Computed values

## Pt2MoTeSe5 (Cm)
optPBE-vdW results
cell volume per atom: 24 Å³/atom

## In2GaAlN4 (Imm2)
GFN1-xTB (tight binding) results
cell volume per atom: 15 Å³/atom

## CI3F3Si (C2/m)
rVV10 results
cell volume per atom: 28 Å³/atom

## Ga4NAs2Sb (R3m)
DFT (PBEsol) results
cell volume per atom: 21 Å³/atom

## LaPdAuSn2 (P4/nmm), under uniaxial strain of +1.5% in the [110] direction
PET-MAD-S 1.6 (machine-learned potential) results
cell volume per atom: 23 Å³/atom

## ordered In0.75Ga0.25Sb (I2_12_12_1)
PET-OMat-S (machine-learned potential) results
cell volume per atom: 35 Å³/atom

## C4H4N8O2 (P21/c)
r²SCAN+D4 results
cell volume per atom: 10 Å³/atom
observed: volume = 10.03 Å³/atom (153 K, diffraction)

## ordered Hg0.375Mg0.625S0.875Se0.125 (P3m1)
r2SCAN meta-GGA results
cell volume per atom: 24 Å³/atom

## C6H8Cl6Cu2N4 (P-1), -2.4% (001) biaxial strain
PET-OMat-S+D3(BJ) (machine-learned potential) results
remark: not the ground state
cell volume per atom: 12 Å³/atom
observed: unstrained C6H8Cl6Cu2N4 (P-1): volume = 13.16 Å³/atom (293 K, diffraction)

## TaCoRuAl5 (Pmm2)
r²SCAN+rVV10 results
cell volume per atom: 14 Å³/atom

## BClBrI (P21/m), -0.5% biaxial strain in the (010) plane
PET-MAD-S 1.6+D3(BJ) (machine-learned potential) results
cell volume per atom: 31 Å³/atom

## V2Rh3 (Immm)
PET-MAD-S 1.6 (machine-learned potential) results
cell volume per atom: 14 Å³/atom

## AuPb (P21/m)
DFT (PBEsol) results
cell volume per atom: 23 Å³/atom

## FeGaAl (I4mm), 2 GPa
OFR2 results
cell volume per atom: 12 Å³/atom

## Ag2GeTe3 (Cmc21), -3% biaxial strain in the (100) plane
HSE06 hybrid DFT results
cell volume per atom: 31 Å³/atom

## Mo2Au (I4/mmm)
DFT (PBEsol) results
cell volume per atom: 16 Å³/atom

## Ta2W3 (R-3m)
AM05 results
cell volume per atom: 16 Å³/atom

## BaVAs2O8 (C2/m), +0.5% (001) biaxial strain
CHGNet 0.3.0 (machine-learned potential) results
cell volume per atom: 15 Å³/atom
observed: unstrained BaVAs2O8 (P21/c): volume = 13.99 Å³/atom (diffraction)

## TaCo (Pm-3m), -2% (001) biaxial strain
DFT-LDA results
remark: not the ground state; doubtful
cell volume per atom: 14 Å³/atom

## Li4Nb4SO7 (Cm), +0.75% (001) biaxial strain
DFT (PBEsol) results
cell volume per atom: 10 Å³/atom

## Ca2Cu3AlGe4 (P-4m2)
r2SCAN meta-GGA results
cell volume per atom: 18 Å³/atom

## CClN (I4mm), 3 GPa
vdW-DF3-opt1 results
cell volume per atom: 18 Å³/atom
observed: CClN (Pmmn) at ambient pressure: volume = 21.63 Å³/atom (diffraction)

## TiCo5Ni4 (P4/mmm)
DFT (PBEsol) results
cell volume per atom: 11 Å³/atom

## BaLi2Al (Cmcm)
DFT (PBEsol) results
cell volume per atom: 28 Å³/atom